Calculated properties

Crystal  Space group  System  Theory  Remark  Result  lab value
TiRuAs  Ima2  -  DFT (r2SCAN)  the magnetic order is undecided  maximum on-site magnetic moment 0.49 Bohr magnetons; μ_0M_s 0.08 T; magnitude of the spin polarisation P at the Fermi energy 0.00 %; energy by which FM order is favored over the best competing order 0.0 meV per magnetic atom  -
lanthanum copper oxysulfide  P4/nmm, no. 129  -  DFT (r2SCAN)  -  net magnetic moment μ 0.00 μB per atom  -
Hf3MoN4  Pm-3m, no. 221  without spin polarization  DFT (r2SCAN)  -  ΔE_f -1.47 eV/atom  -
Fe3CoGa  Cm, no. 8  -  r2SCAN+DMFT at 600 K with a fixed double counting  -  share of the density of states projected onto magnetic ions at the poorer gap edge in dynamical mean-field theory (0 if there is no gap or a wide band sets it) 0.00 %; mean persistent Fe moment (DMFT) 1.81 Bohr magnetons  -
NaCeSe2  R-3m, no. 166  -  r2SCAN+rVV10  the magnetic order is undecided  net magnetic moment μ 0.25 μB per atom  -
La2Ni4Zn5  Fmmm  (010) surface, no spin  DFT (r2SCAN)  -  E_vac − E_F 2.75 eV  -
antiperovskite Cr3GaN  -  without spin polarization  DFT (r2SCAN)  -  volume 10.9 Å3/atom  -
CrWO4 (0 1 0) surface  Cmmm, no. 65  -  DFT (r2SCAN)  -  γ_surf 1.02 J/m^2  -
CaInI3  Cmcm, no. 63  -  r2SCAN+rVV10  -  ΔE_f -1.30 eV/atom  -
GeSi7  P-43m  -  DFT (r2SCAN)  -  volume 20.4 Å3/atom  -
behoite (beryllium hydroxide)  -  -  r2SCAN+rVV10  -  volume 7.2 Å3/atom  volume = 7.38 Å³/atom (diffraction)
CaInP  P4/nmm, no. 129  -  r2SCAN+rVV10  -  theoretical density 4.05 g/cc; formation energy with respect to competing phases 46 meV per atom; cohesion energy 3.68 eV/atom; total DOS at the Fermi energy 0.25 per eV per atom  -
ordered HgTe0.2Se0.8  P3m1, no. 156  -  r2SCAN+rVV10  -  bulk modulus B 50 GPa  -
BaMnF6  R-3m, no. 166  -  r2SCAN+U  -  theoretical density 4.61 g/cc; formation energy with respect to competing phases -200 meV per atom  density = 4.58 g/cm³ (BaGeF6 type, X-ray density)
YMnB  P4/nmm  -  DFT (r2SCAN)  -  volume 16.8 Å3/atom  -
TiTa2O6  P42/mnm, no. 136  -  DFT (r2SCAN)  -  maximum on-site magnetic moment 0.90 Bohr magnetons; μ_0M_s 0.00 T; magnitude of the spin polarisation P at the Fermi energy 0.00 %; energy by which FM order is favored over the best competing order -36 meV per magnetic atom  -